Calculated properties

[r2SCAN+rVV10] cesium promethium protactinium sulfide Cs3Pm3PaS8 (space group R-3m, No. 166): S 3p orbital occupancy per atom = 4.8, occupied S 3p band center relative to the valence band maximum = -3.39 eV
[r2SCAN] BeGa2S4 (space group I-42m): principal component of the electric field gradient at the beryllium site = -0.052 ×10²¹ V/m², asymmetry parameter of the electric field gradient at Be = 0.00, abs(C_Q) for Be = 0.066 MHz, Be NQR frequency ν_NQR (highest line) = 0.033 MHz, principal component of the electric field gradient at the gallium site = 0.25 ×10²¹ V/m², asymmetry parameter of the electric field gradient at Ga = 0.00
[r2SCAN] cesium palladium fluoride CsPd2F5 (space group Imma, No. 74): 11 component of the elastic stiffness tensor in Voigt notation = 43.2 GPa, 12 component of the elastic stiffness tensor in Voigt notation = 31.6 GPa, 13 component of the elastic stiffness tensor in Voigt notation = 24.3 GPa, 22 component of the elastic stiffness tensor in Voigt notation = 95.7 GPa, 23 component of the elastic stiffness tensor in Voigt notation = 34.5 GPa, 33 component of the elastic stiffness tensor in Voigt notation = 62.3 GPa
[r2SCAN] Ba3Ag4 intermetallic (space group C2/m, No. 12): maximum ρλ over the transport axes = 37.8 ×10⁻¹⁶ Ω m²
[r2SCAN] Pd4Cu3Al intermetallic (space group I4/mmm, No. 139): small-sphere absorption in water over the 400–700 nm range = 21 μm²/μm³, small-sphere absorption in water over the 700–1350 nm range = 4.6 μm²/μm³
[r2SCAN+rVV10] Ba8AsP3Cl4 (space group R-3m): electron mass m* in the basal (ab) plane = 0.49 m0, m_e* along c = 0.46 m0
[r2SCAN] Sc3CuSn3 (space group C2/m): nearest-neighbour bond length d(Cu–Sn) = 2.55 Å, nearest-neighbour bond length d(Sc–Sn) = 2.89 Å
[HSE06] VLi2O2F2 (space group Cm, No. 8): maximum absolute site-projected moment within V spheres = 1.50 μB
[r2SCAN] Ba3Sb2O7 (space group I4/mmm, No. 139): average volume per atom = 16.4 Å^3/atom
[r2SCAN+U] SrLaCoO4 (space group I4mm): K_0 = 162 GPa
[r2SCAN] BeCaPH (space group P3m1, No. 156): valence-band separation E_v1 − E_v2 = 0.66 eV
[r2SCAN] YAgAuZn (space group F-43m): ε_2^inter(0.5 eV) = 83, ε_2^inter(0.75 eV) = 54, ε_2^inter(1 eV) = 33, ε_2^inter(1.25 eV) = 20, ε_2^inter(1.5 eV) = 13, ε_2^inter(2 eV) = 7.3
[r2SCAN] zircon-type LuPO4 (space group I41/amd): K_0 = 162 GPa [experiment: bulk modulus = 169.3 GPa (Hill average of elastic constants measured by Brillouin scattering)]
[r2SCAN] La2Al3Ge (space group P-6m2): small-sphere absorption in water over the 400–700 nm range = 16 μm²/μm³, small-sphere absorption in water over the 700–1350 nm range = 4.5 μm²/μm³
[r2SCAN+rVV10] dicopper antimonide (Cu2Sb) (space group C2/m, No. 12): bandwidth of hyperbolic dispersion = 0.00 eV, mean ε2 over 800–2500 nm (interband only, no Drude term) = 45
[r2SCAN] K2VS2F (space group P-3m1): E_above_hull = 34 meV per atom, cohesive energy E_c = 4.05 eV per atom, calculated density = 2.92 g/cm³
[r2SCAN] Ca4LaAg5 intermetallic (space group P4/mmm, No. 123): average volume per atom = 25.6 Å^3/atom
[r2SCAN+U] copper cobalt vanadium oxide CuCoV4O12 (space group P1, No. 1): energy separation to the next valence band of the same spin = 0.01 eV
[r2SCAN] sodium ytterbium tantalum oxide NaYb2TaO6 (space group Pmn21, No. 31): abs(C_Q) for Ta = 1614 MHz, Ta NQR frequency ν_NQR (highest line) = 344 MHz
[r2SCAN+rVV10] bismuth tin telluride BiSn2Te4 (space group Fdd2, No. 43): 44 component of the elastic stiffness tensor in Voigt notation = 12.6 GPa, 55 component of the elastic stiffness tensor in Voigt notation = 13.8 GPa, 66 component of the elastic stiffness tensor in Voigt notation = 25.2 GPa
[r2SCAN] ZrTaMo2 intermetallic (space group Imm2, No. 44): nearest-neighbour Mo–Mo distance = 2.70 Å, nearest-neighbour bond length d(Zr–Mo) = 2.81 Å, nearest-neighbour bond length d(Ta–Mo) = 2.82 Å
[r2SCAN] calcium palladium phosphide CaPdP (space group I41md, No. 109): shear modulus of elasticity = 36.4 GPa, elastic modulus (E) = 96.4 GPa, ν = 0.33, calculated density = 4.99 g/cm³, bulk modulus −V(∂P/∂V) = 89.7 GPa, universal anisotropy = 0.13
[r2SCAN + spin-orbit coupling] C20H5F5 (space group P-1, No. 2): VB spin splitting = 0.00 meV, VB spin-splitting coefficient α = 0.00 eV Å, CB spin splitting = 0.00 meV, spin-splitting coefficient α for conduction electrons = 0.00 eV Å
[r2SCAN] Sc2Mg2Zn (space group I4/mmm): average Bader volume per Sc atom = 15.2 Å3, average Bader volume per Mg atom = 24.4 Å3, average Bader volume per Zn atom = 27.3 Å3
[r2SCAN] Zr2TiAl3 intermetallic (space group P63/mmc, No. 194): plasma frequency = 2.28 eV, rms Fermi velocity ⟨v_F²⟩^(1/2) = 2.08 ×10⁵ m/s, ρλ = 22.1 ×10⁻¹⁶ Ω m², lowest free-carrier plasma energy = 1.94 eV, ħω_p (max) = 2.43 eV, ρλ product along the best axis = 20.1 ×10⁻¹⁶ Ω m²
[r2SCAN] FeTeSe (space group P2/m): d(log moment)/d(log volume) = 0.55, bulk modulus −V(∂P/∂V) = 43.9 GPa
[r2SCAN + spin-orbit coupling] C3H11N6O3PS2 (space group P-1, No. 2): VB spin splitting = 0.00 meV, VB spin-splitting coefficient α = 0.00 eV Å, CB spin splitting = 0.00 meV, spin-splitting coefficient α for conduction electrons = 0.00 eV Å
[r2SCAN] V15Rh intermetallic (space group Pm-3m, No. 221): shear modulus of elasticity = 49.3 GPa, elastic modulus (E) = 136 GPa, ν = 0.38, calculated density = 6.78 g/cm³, bulk modulus −V(∂P/∂V) = 183 GPa, universal anisotropy = 0.77
[r2SCAN+rVV10] rubidium zinc neptunium telluride RbZnNpTe3 (space group Cmcm, No. 63): hole effective mass along the a axis = 0.21 m0, hole effective mass along the b axis = 3.6 m0, hole effective mass along c = 12 m0
[r2SCAN] CaPdAu2Ga4 (space group R-3m): maximum ρλ over the transport axes = 48.3 ×10⁻¹⁶ Ω m²
[r2SCAN] V2MnFe intermetallic (space group P4/mmm, No. 123): average volume per atom = 13.2 Å^3/atom
[r2SCAN+rVV10] strontium yttrium telluride SrY2Te4 (space group Pnma, No. 62): principal component of the electric field gradient at the strontium site = 0.88 ×10²¹ V/m², asymmetry parameter of the electric field gradient at Sr = 0.34, abs(C_Q) for Sr = 6.48 MHz, Sr NQR frequency ν_NQR (highest line) = 1.07 MHz